{"compound": "Na3ScCl6", "space_group": "R-3", "method": "HSE06", "computed direct gap E_g,dir [eV]": 5.832}
{"compound": "dimanganese nitride", "space_group": "P6_3/mmc", "method": "HISS", "K_0 [GPa]": 279}
{"compound": "Hf2MnIr2NiAl2", "space_group": "P-4m2", "system": "on the lattice of Ti2MnIr2NiAl2", "method": "PBEsol", "single-crystal elastic constant C33 [GPa]": 399.2, "single-crystal elastic constant C44 [GPa]": 134.3, "Poisson's ratio (Hill)": 0.343, "longitudinal wave velocity of the polycrystalline aggregate [km s⁻¹]": 5.636, "polycrystalline shear wave velocity [km s⁻¹]": 2.758, "elastic Debye temperature θ_D [K]": 390.2}
{"compound": "C3H9ClSi", "space_group": "P2_1/m", "system": "at 8 GPa", "method": "LDA", "average electron effective mass [m_e]": 1.12}
{"compound": "LiMgIr4Sn4", "space_group": "Pmm2", "system": "-1.5% biaxial strain in the (001) plane", "method": "r2SCAN", "lattice parameter a [angstrom]": 4.270, "unit-cell edge length b [angstrom]": 4.354, "lattice constant c [angstrom]": 9.841, "mass density [g/cm^3]": 11.57, "average nearest-neighbor distance ⟨d_NN⟩ [angstrom]": 2.664, "distance from magnesium to the closest atom in its first coordination shell [angstrom]": 2.741}
{"compound": "Pd5Si", "space_group": "Cmmm", "method": "PBEsol", "formation energy [eV per atom]": -0.3}
{"compound": "Mn2SbBi", "space_group": "R-3m", "method": "rSCAN", "remark": "doubtful: it includes the strain energy of another functional's geometry", "formation energy [eV per atom]": -0.1}
{"compound": "Nb4Mo2Si3Ge", "space_group": "Amm2", "method": "PBEsol", "mean atomic volume [A^3/atom]": 15}
{"compound": "W2Sn3Se10", "space_group": "C2/m", "method": "TM", "density of states within about 0.4 eV of the Fermi energy [states/eV per atom]": 0.448}
{"compound": "TiNi3", "space_group": "Fm-3m", "method": "AM05+SOC", "density of states within about 0.2 eV of the Fermi energy [states/eV per atom]": 0.855}
{"compound": "C4H8N10O8", "space_group": "P-1", "system": "+3% biaxial strain in the (001) plane", "method": "DD-r2SCANH", "computed direct gap E_g,dir [eV]": 5.512}
{"compound": "AgInGa5", "space_group": "P4/mmm", "system": "+2.4% biaxial strain in the (110) plane, other dimensions held", "method": "PBEsol", "remark": "doubtful", "strain energy per atom [meV/atom]": 6.170}
{"compound": "ScMnPt2", "space_group": "P4/mmm", "system": "-3.6% biaxial strain in the (001) plane", "method": "WC", "strain energy per atom [meV/atom]": 34.17, "average of the two in-plane principal stresses (tension taken as positive) [GPa]": -9.563}
{"compound": "MnPb2", "space_group": "I4/mcm", "method": "HSE06", "remark": "not the ground state; doubtful: it includes the strain energy of another functional's geometry", "formation energy [eV per atom]": 0.1}
{"compound": "LaZn3Al", "space_group": "I4mm", "system": "+0.8% uniaxial strain along [110]", "method": "WC", "density of states within about 0.2 eV of the Fermi energy [states/eV per atom]": 0.442, "strain energy per atom [meV/atom]": 0.455, "applied uniaxial stress (σ > 0 for tension) [GPa]": 0.927}
{"compound": "Pt3Si", "space_group": "Pm-3m", "method": "PBEsol", "formation energy [eV per atom]": -0.4, "measured": "Pt3Si (phase not stated): formation enthalpy -211 kJ/mol (298 K)"}
{"compound": "HfZrN2", "space_group": "C2/m", "method": "AM05", "density of states within about 0.4 eV of the Fermi energy [states/eV per atom]": 0.313}
{"compound": "HgIrF6", "space_group": "R-3", "method": "HSE06", "mean atomic volume [A^3/atom]": 15}
{"compound": "C49 zirconium disilicide", "system": "+2% biaxial strain in the (010) plane, other dimensions held", "method": "r2SCAN", "average nearest-neighbor distance ⟨d_NN⟩ [angstrom]": 2.614, "distance from silicon to the closest atom in its first coordination shell [angstrom]": 2.418, "maximum first-shell bond length around silicon [angstrom]": 3.003}
{"compound": "PtHgF6", "space_group": "R-3", "method": "PBE0", "computed direct gap E_g,dir [eV]": 4.523}
{"compound": "Nb3ZrBi2P2", "space_group": "P3m1", "method": "LDA", "computed energy gap [eV]": 0.0}
{"compound": "HfS5", "space_group": "Cmcm", "method": "r2SCAN+D3(BJ)", "mean atomic volume [A^3/atom]": 22}
{"compound": "Ni3P2", "space_group": "P-4m2", "system": "+2% uniaxial strain along [100]", "method": "PBEsol", "density of states within about 0.2 eV of the Fermi energy [states/eV per atom]": 0.724, "strain energy per atom [meV/atom]": 1.030, "applied uniaxial stress (σ > 0 for tension) [GPa]": 1.056}
{"compound": "Pd6NiBi", "space_group": "P4/mmm", "system": "+2% uniaxial strain along [001]", "method": "HSE06", "total magnetic moment per atom [μB/atom]": 0.3}
{"compound": "pyrite-type tin dioxide", "space_group": "Pa-3", "system": "+2.25% shear strain between [110] and [001]", "method": "HSE06", "computed energy gap [eV]": 2.6, "measured": "unstrained SnO2 (rutile, P42/mnm): band gap 3.7 eV"}
{"compound": "ZnCd4Se2Te3", "space_group": "Cm", "method": "mBEEF", "computed energy gap [eV]": 0.9}
{"compound": "1T-hafnium diselenide", "system": "+3% uniaxial strain along [0001], other dimensions held", "method": "HSE06+D3", "average nearest-neighbor distance ⟨d_NN⟩ [angstrom]": 2.661, "distance from selenium to the closest atom in its first coordination shell [angstrom]": 2.661, "maximum first-shell bond length around selenium [angstrom]": 2.661}
{"compound": "Hf8Zn", "space_group": "I4/mmm", "method": "PET-OMat-S (machine-learned potential)", "mean atomic volume [A^3/atom]": 22}
{"compound": "antiperovskite Lu3AlC", "space_group": "Pm-3m", "method": "PET-MAD-S 1.6 (machine-learned potential)", "mean atomic volume [A^3/atom]": 21}
{"compound": "Ruddlesden–Popper Sr3Ti2O7", "system": "+0.75% biaxial strain in the (100) plane", "method": "HSE06", "computed energy gap [eV]": 3.4, "measured": "unstrained Sr3Ti2O7 (I4/mmm): band gap 3.14 eV (powder, UV-visible diffuse reflectance)"}
{"compound": "ZrSO", "space_group": "Pnma", "method": "r2SCAN+D3(BJ)", "mass density [g/cm^3]": 4.728, "average nearest-neighbor distance ⟨d_NN⟩ [angstrom]": 2.240, "lattice parameter a [angstrom]": 6.094, "unit-cell edge length b [angstrom]": 3.637, "lattice constant c [angstrom]": 8.830, "O-site bond length averaged over the 3 nearest neighbours [angstrom]": 2.078, "measured": "ZrSO (phase not stated): density 4.87 g/cm³"}
{"compound": "ScTaPt4Ga2", "space_group": "P-6m2", "method": "r2SCAN", "lattice parameter a [angstrom]": 4.248, "lattice constant c [angstrom]": 8.516, "mass density [g/cm^3]": 14.30, "average nearest-neighbor distance ⟨d_NN⟩ [angstrom]": 2.619, "distance from platinum to the closest atom in its first coordination shell [angstrom]": 2.527, "maximum first-shell bond length around platinum [angstrom]": 2.934}